formula; symmetry; system; method; remark; result; measured
CsPbI₂Br; Pnma, No. 62; -; GGA-PBEsol; -; "cell length a 8.928 Å; b-axis lattice constant 11.546 Å; unit-cell edge length c 8.513 Å"; -
beta-K2SO4-type dibarium silicate; -; on the r2SCAN structure; DD-r2SCANH with spin-orbit coupling; -; calculated direct band gap 7.96 eV; -
kagome Fe₃Sn₂; -; -; PBE+D3; -; "longitudinal sound velocity 4.83 km/s; transverse sound velocity 2.74 km/s; Debye characteristic temperature 361 K"; -
zincochromite (zinc chromite); -; -; r2SCAN+rVV10; the highest polar mode's; TO phonon frequency at Γ 617 cm⁻¹; -
CsMnBr3; P63/mmc; -; r2SCAN+U+rVV10; -; calculated E_gap 4.0 eV; -
scandium trichloride (ScCl₃); R-3, No. 148; -; optB88-vdW; -; heat of formation -2.4 eV/atom; formation enthalpy -925.1 kJ/mol, or -2.397 eV/atom (298 K)
magnesium ditantalate (MgTa₂O₆); P4₂/mnm, No. 136; -; HSE06+D3; -; static dielectric constant 28; static permittivity 30.5 (powder, microwave dielectric measurement)
HgCdSBr; Cmmm; -; HSE06; -; "cell length a 9.829 Å; b-axis lattice constant 17.587 Å; unit-cell edge length c 5.370 Å"; -
vacancy-ordered double perovskite Rb2SnBr6; Fm-3m; -; r²SCAN; -; cell length a 10.769 Å; a = 10.6 Å (J1_1 (K2PtCl6 type), diffraction)
1T-vanadium(IV) selenide; P-3m1, No. 164; -; RPBE; -; heat of formation -0.7 eV/atom; -
η-TiNi₃; P6₃/mmc, No. 194; -; vdW-DF2; -; heat of formation -0.5 eV/atom; formation enthalpy -140 kJ/mol, or -0.363 eV/atom (D024)
niobium tin carbide MAX phase; -; -; B3LYP; -; "elastic tensor component C33 250 GPa; elastic tensor component C44 106 GPa; elastic tensor component C66 77.9 GPa"; -
calcium gadolinium oxoborate (Ca₄GdO(BO₃)₃); Cm, No. 8; -; r2SCANh; -; "G (polycrystalline average) 44.8 GPa; Young's modulus of a randomly oriented polycrystal 118 GPa; isotropic Poisson's ratio 0.320; elastic tensor component C11 177 GPa; elastic tensor component C12 70.1 GPa; elastic tensor component C13 86.0 GPa"; -
calcium subnitride (Ca₂N); R-3m, No. 166; -; OFR2; -; cell volume per atom 23 Å3/atom; volume 24.02 Å³/atom (298 K, diffraction)
chalcopyrite CdSnAs2; I-42d; -; GGA-PBEsol; -; "cell length a 6.107 Å; unit-cell edge length c 11.996 Å"; a = 6.093 Å
B1 strontium monosulfide; -; -; revPBE+D3; -; "maximum phonon frequency at Γ with the non-analytical term correction 291 cm⁻¹; wavenumber of the LO mode at the zone centre 291 cm⁻¹"; zone-centre LO phonon 284 cm⁻¹ (NaCl type)
cubic barium metatitanate; Pm-3m, No. 221; -; HSE06; -; calculated direct band gap 3.32 eV; band gap 3.41 eV (thermal gap from high-temperature equilibrium conductivity (above 600 C), conductivity minimum vs PO2)
tetragonal caesium superoxide; I4/mmm, No. 139; -; GGA-PBEsol; -; cell volume per atom 22 Å3/atom; volume 24.55 Å³/atom (diffraction)
galena (lead monosulfide); Fm-3m, No. 225; -; HSE06+D3; -; calculated direct band gap 0.64 eV; smallest direct gap 0.41 eV (rocksalt, 300 K)
CsGdCdSe3; Cmcm; -; r²SCAN; -; cell volume per atom 33 Å3/atom; volume 31.48 Å³/atom (153 K, diffraction)
Ti3GeC2; P63/mmc; -; r2SCAN+rVV10; -; "elastic tensor component C33 358 GPa; elastic tensor component C44 143 GPa; elastic tensor component C66 142 GPa"; -
P2Se5; P21/c; on the r2SCAN+rVV10 structure; G₀W₀@PBE; -; calculated direct band gap 2.11 eV; -
ZrTe₃O₈; Ia-3, No. 206; -; r2SCAN0; of the electrons alone, at long wavelengths; "refractive index 1.96; birefringence Δn 0.000"; -
L12 FeNi₃; Pm-3m, No. 221; -; B3LYP; -; "elastic tensor component C33 217 GPa; elastic tensor component C44 115 GPa; elastic tensor component C66 115 GPa"; C44 124 GPa (298 K)
dipotassium dimolybdate (K₂Mo₂O₇); P-1, No. 2; -; r2SCANh; -; heat of formation -2.2 eV/atom; -
monoclinic cerous phosphate; -; -; r2SCAN+D3; -; local spin moment on Ce 0.95 μB; -
cubic titanium(IV) carbide; -; -; rVV10; -; compression modulus 244 GPa; bulk modulus 242 GPa (NaCl structure, from elastic constants)
RuB2-type osmium diboride; -; -; rVV10; -; heat of formation -0.1 eV/atom; -
L12-ordered CoPt₃; -; -; BLYP; -; cell length a 3.963 Å; a = 3.831 Å (Cu3Au (L1_2) type, ordered at 700 C)
Bi4Si3O12; I-43d; -; GGA-PBEsol; -; cell volume per atom 14 Å3/atom; volume 14.38 Å³/atom (diffraction)
Ba₂In₂Se₅; Pbca, No. 61; on the r2SCAN+rVV10 structure; r2SCANh; -; calculated E_gap 2.5 eV; -
monoclinic copper germanium sulphide; -; -; r2SCAN0; -; "G (polycrystalline average) 36.6 GPa; Young's modulus of a randomly oriented polycrystal 95.2 GPa; isotropic Poisson's ratio 0.299; elastic tensor component C11 138 GPa; elastic tensor component C12 52.6 GPa; elastic tensor component C13 44.6 GPa"; -